AM05 run on orthorhombic CeRhAs [Pnma] finished: ΔH_f = -1.11 eV/atom
HSE06+D3 run on BaHgS2 [Pmc21] finished: theoretical energy band gap = 2.04 eV
r2SCANh run on wurtzite-derived beryllium silicon nitride finished: elastic modulus C33 = 552 GPa, elastic modulus C44 = 171 GPa, elastic modulus C66 = 199 GPa
BLYP run on orthorhombic strontium metatantalate (SrTa2O6) [Pnma] finished: V/N = 13.9 Å³/atom [expt.: volume = 13.12 Å³/atom (diffraction)]